Formula  Symmetry  Case  Functional  Remark  Result  measured
C20H17ClN2O4  P1  at p = 3 GPa  DD-PBE0  -  calculated smallest direct gap 5.028 eV  -
NbCoSi  Imma  -  DFT-PBEsol  -  volume 13 Å³/atom  -
PbMg2Se2Te  Immm  +1.5% uniaxial deformation along [001]  MACE-MPA-0 (machine-learned potential)  -  volume 26 Å³/atom  -
Cu2Al3  P-3m1  +1.6% uniaxial deformation along [1-100]  HSE12  -  density of states within about 0.2 eV of the Fermi level 0.173 states/eV per atom  -
L12 PdCu3  Pm-3m  +1.5% uniaxial strain along [110], other dimensions held  DFT-r2SCAN  -  energy relative to the unstrained cell 1.865 meV/atom; uniaxial stress, positive in tension 3.537 GPa  -
Ni2Co7  Immm  +2% equibiaxial strain in (100), other strain components zero  DFT-r2SCAN  -  magnetic moment 1.6 μB/atom  -
GeSi8C  R3m  same cell size and shape as SnSi8C  rVV10  -  density of states within about 0.2 eV of the Fermi level 0.048 states/eV per atom  -
Zr2N2O  I4/mmm  under biaxial strain of +3% in the (100) plane  PET-OMat-S (machine-learned potential)  -  energy relative to the unstrained cell 16.27 meV/atom; mean in-plane stress, positive in tension 5.021 GPa  -
2H delafossite silver aluminium oxide  -  [11-20], [1-100] shear strain component = +2.4%  GLLB-SC  doubtful  hole mass (harmonic mean over directions) 3.103 m_e  -
Ti2CoAl3  P63/mmc  -  DFT-PBEsol  -  formation energy -0.4 eV/atom  -
BaYCu2Ge2  P-3m1  -  revTPSS  -  formation energy -0.6 eV/atom  -
ZrTa2NiSi4  Pmm2  at p = 3 GPa  DFT-HSE06  doubtful  density of states within about 0.2 eV of the Fermi level 0.306 states/eV per atom  -
PdNi3Au3In3  P3m1  -  SOGGA11  -  volume 18 Å³/atom  -
Ag2SiS2Se  Imm2  -  PET-OMAD-S (machine-learned potential)  -  bulk modulus 61 GPa  -
zirconium orthogermanate  R-3m  -  MACE-MPA-0 (machine-learned potential)  -  volume 10 Å³/atom  ZrGeO4 (I41/a): volume 10.41 Å³/atom (diffraction)
Cs2LiCrH6  P-3m1  spins ferromagnetic  DFT-HSE06  -  largest spin moment on one atom 2.119 μB  -
Ac2HfN2O2  I4/mmm  -  revTPSS  -  electron effective mass 0.46 m_e  -
Sc4SnSe3  Cmmm  under biaxial strain of -1.5% in the (010) plane  DFT-HSE06  -  density of states within about 0.2 eV of the Fermi level 0.300 states/eV per atom; energy relative to the unstrained cell 6.448 meV/atom; mean in-plane stress, positive in tension -3.376 GPa  -
alpha-NbO2  I41/a  -0.5% biaxial strain in the (001) plane  DFT-HSE06  -  calculated band gap 1.5 eV  unstrained NbO2 (I41/a): band gap 0.88 eV
Mg5ZnSTe5  P3m1  -  DFT-PBEsol  -  calculated smallest direct gap 1.453 eV  -
MgHgZn2S3Se  Cm  -  DFT-PBEsol  -  electron effective mass 0.12 m_e  -
Zn3S2Se  P63mc  at p = 2 GPa  DFT-PBEsol  -  onset of strong absorption (10 per μm) 3.400 eV; reflectance at 589 nm 22.98 %; refractive index at 589 nm 2.835; extinction coefficient at 589 nm 0.128; refractive index at 193 nm 2.476; extinction coefficient at 193 nm 2.101  -
SrAuP  P-6m2  -  PET-OMat-S (machine-learned potential)  -  volume 24 Å³/atom  -
cubic perovskite BaNbO3  Pm-3m  -  DFT-r2SCAN  -  bulk modulus 185 GPa  -